GW (G0W0 from r²SCAN) run on Ba2HfOS3 [Immm], (001) biaxial strain, ε = -1% finished: calculated band gap = 3.03 eV
LDA run on C2H4Sb4 [P21/c] (remark: doubtful: it includes the strain energy of another functional's geometry) finished: energy of formation = 0.70 eV per atom
HSE06 run on hafnium tin nitride (Hf5SnN8) [F-43m] finished: elastic constant C44 = 132.8 GPa, Poisson's ratio (Hill average) = 0.286, longitudinal speed of sound in a polycrystal = 6.071 km/s, transverse speed of sound in a polycrystal = 3.322 km/s, elastic Debye temperature = 466.6 K
HSE06 run on B-ditantalum pentoxide, +1.5% uniaxial deformation along [100] finished: volume = 12.1 Å³ per atom [observed: unstrained Ta2O5 (Pmmm): volume = 12.73 Å³/atom (diffraction)]
r²SCAN run on B5N3As2 [Cm] finished: lattice constant a = 9.553 Å, lattice constant b = 2.907 Å, lattice constant c = 7.165 Å, density = 4.704 g/cm³, mean distance to the nearest neighbour = 1.676 Å, β of the conventional cell = 119.2 °
r²SCAN run on Al3B2As5 [Imm2] finished: energy of formation = -0.26 eV per atom
TM run on manganese silicon telluride [P-31c], at a pressure of 6 GPa (remark: not the ground state) finished: density of states within about 0.4 eV of the Fermi level = 0.569 states/eV per atom, spin polarisation near the Fermi level = -9.54 %, largest spin moment on one atom = 3.320 μB [observed: Mn3Si2Te6 (P-31c) at ambient pressure: ordered moment = 4.55 μB (for Mn, neutron diffraction)]
PBEsol+DMFT run on magnesium chromium tantalum nitride (Mg2CrTaN4) [P2/m], +0.75% uniaxial deformation along [100] finished: largest lasting moment of a d shell in the paramagnet = 2.844 μB, largest instantaneous moment of a d shell = 3.069 μB
PBEsol run on Al6N2P3Sb [Pm] finished: energy of formation = -0.55 eV per atom
HSE06 run on Ti12CO3N2 [Cmm2], at a pressure of 2.5 GPa finished: calculated band gap = 0.00 eV
r²SCAN+D3(BJ) run on LiO2I [P42/ncm] (remark: doubtful) finished: mean electron mass = 1.90 electron masses
HSE06 run on Ag2HgGeS2Se2 [Fmm2] finished: volume = 25.0 Å³ per atom